Calculated properties

At the HSE06 level, antifluorite lithium sulfide [#225] shows a formation energy of -1.46 eV/atom. In the lab, Li2S (Fm-3m) shows a formation enthalpy of -441.4 kJ/mol, or -1.525 eV/atom (298 K).
At the r2SCAN+rVV10 level, C4H6S4 [#2] shows a computed least direct gap of 1.03 eV.
According to r2SCAN+rVV10, GaMn2Ni2 [#139] has a net magnetic moment of 0.00 μB/atom.
At the PBE level, Al2CeTc [#63] shows a formation energy of -0.47 eV/atom.
According to r²SCAN, Ga2Pd2Sr [#139] has a density of 7.25 g/cm³, a cohesive energy of 3.87 eV/atom and a states at Fermi level of 0.51 per eV per atom.
At the r²SCAN level, AsPtRb [#14] shows a volume of 28.1 Å³/atom.
At the PBE level, BGeSc3 [#221] shows a net magnetic moment of 0.00 μB/atom.
At the r²SCAN level, ClEu4N3 [#166] shows a bulk modulus of 84 GPa.
According to HSE06, LaO3Sb [#14] has a computed band gap of 3.92 eV.
At the PBE level, In3Pd5Tm [#156] shows a formation energy of -0.61 eV/atom.
At the r2SCAN+rVV10 level, AsCl5 (arsenic pentachloride) [#215] shows a formation energy of -0.61 eV/atom.
According to r2SCAN+rVV10, O3TaTl [#160] has a formation energy of -2.51 eV/atom.
According to PBE, La3Sn4 [#63] has a density of 6.72 g/cm³, an energy above competing phases of 5 meV/atom, a cohesive energy of 4.39 eV/atom and a states at Fermi level of 0.46 per eV per atom.
At the r²SCAN level, Ag2TeO4 [Cmmm] shows a density of 6.04 g/cm³, an energy above competing phases of 87 meV/atom and a cohesive energy of 3.36 eV/atom.
At the PBE level, Ir2RuSn2Zr2 [#115] shows a formation energy of -0.64 eV/atom.
According to r2SCAN+rVV10, KO6Os2 [#98] has a largest atomic moment of 0.65 μB, a magnetisation of 0.00 T, a size of the spin polarisation at Fermi level of 0.0 % and a lead of parallel spins over the best other order of -55 meV per magnetic atom.
According to r²SCAN, Fe3Mn6Sb8 [#5] has a largest atomic moment of 3.82 μB, a magnetisation of 1.01 T, a size of the spin polarisation at Fermi level of 18 % and a lead of parallel spins over the best other order of 15 meV per magnetic atom.
At the r2SCANh level, BaCl5In2Li [#111] shows a formation energy of -1.76 eV/atom.
According to r2SCAN+D4, Y7Te8I5 [Cm] has a net magnetic moment of 0.00 μB/atom.
At the r²SCAN level, F2HLuO [#62] shows a density of 7.41 g/cm³, an energy above competing phases of 84 meV/atom and a cohesive energy of 5.49 eV/atom.
At the r²SCAN level, ScRh3B [P3m1] (no spin) shows a volume of 14.0 Å³/atom. Experiment gives ScRh3B (Pm-3m) a volume of 13.56 Å³/atom (diffraction).
At the r²SCAN level, Sr2LaVO6 [Cmc21] shows an energy of the cheapest swap of two unlike atoms of 0.57 eV.
According to r2SCAN+rVV10, NiSb2 (nickel diantimonide) [#205] has a volume of 20.3 Å³/atom. Experimentally, NiSb2 (Pnnm) has a volume of 20.95 Å³/atom (diffraction).
According to r2SCAN+U+rVV10 fit to orders, mean field, Cl4TiV [#13] (transition: Néel) has a mean-field Néel temperature by the fit to orders of 607 K.
At the the Bethe-Salpeter equation (on r2SCAN's bands) level, Li2SiO3 [Cmc21] shows a binding energy of the lowest singlet exciton by the Bethe-Salpeter equation of 1.248 eV, a height of the first bright exciton above the lowest singlet of 0.000 meV, a total oscillator strength of the first bright exciton of 0.60 per nm³, a best-polarised oscillator strength of the first bright exciton of 1.8 per nm³ and a height of the lowest singlet exciton above the lowest triplet of 235.3 meV.
At the r²SCAN level, O6Sr2TeZn [#225] shows a shear modulus of 76 GPa and a Young's modulus of 193 GPa.
According to r2SCAN+rVV10, KAgCl2 [I41/amd] has a volume of 25.4 Å³/atom.
According to r²SCAN, AsNi4Zn3 [#229] has a net magnetic moment of 0.00 μB/atom.
According to r2SCAN with spin-orbit coupling, AsCsSn [#186] has a Rashba coefficient of the conduction edge in r2SCAN of 0.94 eV Å, a share of the conduction edge's spins on one axis in r2SCAN of 50 %, an overall share of the conduction edge's spins on one axis in r2SCAN of 50 % and a valley splitting of the valence edge in r2SCAN of 0.000 meV.
According to r2SCAN+rVV10, Au4I5Tl [#35] has a volume of 33.1 Å³/atom.
According to r²SCAN, Ra3CoO4 [R-3c] has a net magnetic moment of 0.38 μB/atom.
According to r2SCAN+rVV10, Mn2P2Sr [#164] has a density of 4.13 g/cm³ and a cohesive energy of 4.17 eV/atom.